(11-20)-oriented SnGeSi4 surface (P3m1), 6.1 Å film, hydrogen-capped / SCAN (remark: doubtful: it includes the strain energy of another functional's geometry) / surface energy referenced to the bulk and molecular H2: 0.128 J/m^2
ordered Sn0.25Ge0.25Si0.5O2 (P1) / MACE-MPA-0 (machine-learned potential) / atomic volume: 18 A^3/atom
AlTe, 2D sheet / PBE0@PBE / electron affinity: 2.7 eV
Na3AuO (Pm-3m) / DFT-PBEsol / atomic volume: 19 A^3/atom
(110)-oriented B2 NiAl surface, 10.2 Å film / DFT-r2SCAN / electron work function: 4.9 eV [experimental value: work function = 4.81 eV (CsCl structure (B2), (110) face, photoemission low-energy cutoff)]
ordered Al0.75In0.25N (Pmmm) / DFT-PBE (remark: doubtful: it includes the strain energy of another functional's geometry) / enthalpy of formation: -0.7 eV atom⁻¹
ordered Sn0.125Si0.375Ge0.5 (R3m), neutral silicon on the tin site (Si_Sn), 32-atom cell, from the pure elements / PET-OMat-S (machine-learned potential) / formation enthalpy: -0.3 eV
BiSbGa2Te6 (Pm), 2D sheet, 1 layer / DFT (LDA) (remark: doubtful) / electron affinity: 4.8 eV
(001)-oriented SnS2 surface (Fd-3m), 10.6 Å film / HSE06@PBE / calculated E_gap: 1.7 eV [experimental value: SnS2 (P-3m1): band gap = 2.22 eV (single crystal, n-type, grown by chlorine vapor transport)]
TaMo3N4, thin (10-10)-oriented layer, about 7 Å thick / r2SCAN+D3(BJ)+SOC / electron work function: 4.6 eV
(11-20)-oriented trigonal LiNbO3 surface, 7.8 Å film / DFT-PBEsol / electron affinity: 4.2 eV [experimental value: LiNbO3 (R3c): electron affinity = 1.5 eV]
K3B2Ta3O12 (P-62m) / SevenNet-l3i5+D3(BJ) (machine-learned potential) / atomic volume: 13 A^3/atom [experimental value: volume = 13.02 Å³/atom (diffraction)]
ordered Sn0.25Si0.25Ge0.5 (R3m), substitutional carbon on the germanium site (C_Ge) (next to 1 Si and 3 Sn), 6.25% C / DFT-PBEsol / a: 4.070 Å / cell length c: 39.93 Å / average bond length at the dopant site (4 nearest neighbors): 2.185 Å / relative change in mean atomic volume: -3.675 %
ordered Ba0.75Sr0.25O (Pm-3m), neutral missing strontium atom (v_Sr), 32-atom cell / DFT-PBE / total magnetic moment per cell: 1.992 μ_B / maximum atom-resolved spin moment: 0.146 μ_B
orthorhombic FeB4 / revTPSS (remark: doubtful) / mean density of states in a window of roughly ±0.4 eV centred on E_F: 0.284 states/eV per atom
SnSSe (C2/m), sheet, 1 layer / DFT-r2SCAN / electron affinity: 5.3 eV
Sb2Te3 (Pnma), sheet, 3 layers / PBE+D3(BJ) / electron affinity: 4.2 eV
Pb3ZrTi2O9 (P4mm), neutral missing oxygen atom (v_O) (site 2 of 6), 30-atom cell / DFT (LDA) (remark: doubtful) / total magnetic moment per cell: 0.125 μ_B / maximum atom-resolved spin moment: 0.090 μ_B
Pb3SSe2 (P-3m1), (11-20) surface, 6.5 Å film / DFT-r2SCAN (remark: doubtful: it includes the strain energy of another functional's geometry) / surface formation energy: 0.6 J/m^2
ordered In0.2Ga0.4Al0.4As (Cm) / DFT-PBE / atomic volume: 25 A^3/atom
(010)-oriented GaAl2P3 surface (Cc), 17.5 Å film / optB88-vdW / calculated lowest direct band-gap energy E_dir: 1.650 eV
V3GeN (Cmcm) / WC / mean density of states in a window of roughly ±0.2 eV centred on E_F: 0.764 states/eV per atom
BiNbS2Se2 (Pm) / DFT-HSE06 / calculated lowest direct band-gap energy E_dir: 0.618 eV
TiCoNi2Si2 (Pmc21), neutral missing cobalt atom (v_Co), 24-atom cell / DFT (LDA) / mean radial shift ⟨Δr⟩ of the defect's first neighbours (negative if inward): -0.002 Å / largest atomic shift in the host crystal: 0.107 Å